Simulation summary

1. Sr2Pt2Sn [C2/c], (010) surface, 8.9 Å film: hybrid DFT (HSE06) (remark: doubtful: it includes the strain energy of another functional's geometry) specific surface energy 0.95 J/m2
2. Mn<sub>5</sub>B<sub>3</sub> [Fmmm]: r2SCAN+rVV10 electronic density of states near the Fermi level (within about 0.4 eV) 0.436 states/eV per atom, spin polarization near the Fermi level 36.34 %, maximum local spin moment 2.268 μB
3. InGa<sub>2</sub>As<sub>2</sub>Sb(100) surface [I-4m2], 10.5 Å thick film: DFT-LDA CBM depth below vacuum 4.29 eV
4. Hf<sub>2</sub>TiSnS<sub>8</sub> [C2/m], nanosheet, 2 monolayers: HISS ionisation energy 7.42 eV
5. Fe<sub>2</sub>Co<sub>4</sub>PdPt<sub>5</sub> [Cm]: DFT (PBEsol) magnetic moment 1.21 μ_B/atom
6. Ni<sub>3</sub>Ga<sub>7</sub> [Im-3m]: DFT (PBEsol) electronic density of states near the Fermi level (within about 0.4 eV) 0.260 states/eV per atom
7. V<sub>2</sub>Pt [Fmmm]: DFT (PBEsol) (remark: doubtful: it relaxed to a cell whose proportions differ from the given one's by over 8%) ΔH<sub>f</sub> -0.35 eV/atom
8. CO<sub>2</sub> [C2]: mTASK calculated E<sub>g</sub> 9.81 eV
9. CsRbH2Br4 [I422]: RPA@r2SCAN ΔH<sub>f</sub> -1.22 eV/atom
10. Mn<sub>4</sub>RhAu<sub>3</sub>Sb<sub>4</sub> [P-43m]: LAK mean atomic volume 22.3 Å³/atom
11. AgCu<sub>8</sub>In<sub>3</sub> [Cm], neutral copper monovacancy (VCu) (site 2 of 4), 36-atom cell, chemical potentials of the pure elements: DFT-LDA (remark: doubtful: it includes the strain energy of another functional's geometry) energy of formation 1.05 eV
12. RbKZn2P2 [P-3m1]: r2SCAN+rVV10 orientationally averaged effective hole mass (harmonic average) 0.221 m0
13. CuSO4 [P-42c], N substituting for O, 1 in 16: DFT (PBEsol) d<sub>avg</sub> (doped site to nearest atom) 1.632 angstrom, volumetric strain based on volume per atom -0.530 %
14. CaNi<sub>4</sub>Sn<sub>6</sub>(100) surface [I-42m], 10.1 Å thick film: SOGGA (remark: doubtful: it includes the strain energy of another functional's geometry) specific surface energy 1.08 J/m2
15. Sc2TeSe [P-6m2], (11-20) surface, 7.7 Å film: DFT (r2SCAN) work function Φ 3.38 eV
16. HfV<sub>8</sub>Mo<sub>3</sub> [P3m1], substitutional tantalum on the vanadium site (Ta<sub>V</sub>) (site 4 of 4), 1 out of 24: PET-OMat-S (machine-learned potential) ΔE<sub>sub</sub> 0.56 eV
17. Au<sub>3</sub>Cu [R-3m]: DFT (r2SCAN) ΔH<sub>f</sub> 0.00 eV/atom [observed: Au3Cu (phase not stated): formation enthalpy = -16.1 kJ/mol, or -0.0417 eV/atom (298 K)]
18. TaPtSe<sub>3</sub>Te [Cm], nanosheet, 1-layer: HSE06+D3(BJ) calculated E<sub>g</sub> 0.00 eV
19. Ag<sub>3</sub>Cu(11-20) surface [R-3m], 12.7 Å thick film: DFT (PBEsol) calculated E<sub>g</sub> 0.00 eV
20. B<sub>4</sub>P<sub>2</sub>AsSb [R3m]: PET-OMat-S (machine-learned potential) ΔH<sub>f</sub> 0.00 eV/atom
21. Ba3ScBi2O9 [P-3m1], neutral Bi vacancy, 30-atom cell, from the pure elements: DFT (r2SCAN) energy of formation 8.71 eV
22. Ca<sub>2</sub>In<sub>3</sub>(100) surface [Fdd2], 5.4 Å thick film: DFT (PBEsol) electronic density of states near the Fermi level (within about 0.2 eV) 0.626 states/eV per atom
23. SrAl<sub>2</sub>Ge<sub>2</sub>O<sub>8</sub> [P-3]: DFT (PBEsol) electron band mass 0.44 m0
24. TiTaMo<sub>3</sub>(100) surface [Fmm2], 9.5 Å thick film: hybrid DFT (HSE06) work function Φ 3.65 eV
25. ZnTe [P6<sub>4</sub>22], substitutional molybdenum on the zinc site (MoZn), 1 out of 12: hybrid DFT (HSE06) calculated widest band gap in the vicinity of the Fermi level 1.112 eV, calculated gap between the highest occupied and lowest unoccupied levels 1.112 eV, net spin magnetisation per cell 2 μB, maximum local spin moment 1.770 μB [observed: undoped ZnTe (sphalerite, F-43m): band gap = 2.2 eV]
26. NaRhSe2 [R-3m], Cr substituting for Rh, 1 in 7: mBJ net spin magnetisation per cell 3 μB, maximum local spin moment 2.773 μB
27. BaMgBiH(11-20) surface [P3m1], 7.2 Å thick film: hybrid DFT (HSE06) calculated min. direct gap 1.908 eV
28. Sb2SSe2 [R-3m], sheet, 1 layer: TASK calculated min. direct gap 1.319 eV [observed: Sb2SSe2 (alloy, Pnma): band gap = 1.25 eV (nanostructure, optical absorption)]
29. SrMnAsO<sub>6</sub> [P312], neutral oxygen monovacancy (VO), 27-atom cell, chemical potentials of the pure elements: DFT (r2SCAN) (remark: doubtful) energy of formation -0.31 eV
30. CaZnO<sub>2</sub>(001) surface [Pnma], 16.0 Å thick film: hybrid DFT (HSE06) calculated E<sub>g</sub> 3.13 eV
31. Pb3SSe2 [P21/m], neutral Se vacancy (site 1 of 2), 24-atom cell, from the pure elements: DFT (PBEsol) energy of formation 2.20 eV
32. ReAl<sub>12</sub> [Im-3], substitutional indium on the aluminum site (InAl), with 8.33% indium: DFT (r2SCAN) cell length a 7.574 angstrom, average bond length at the dopant site (11 nearest neighbors) 2.888 angstrom, volumetric strain based on volume per atom 3.739 %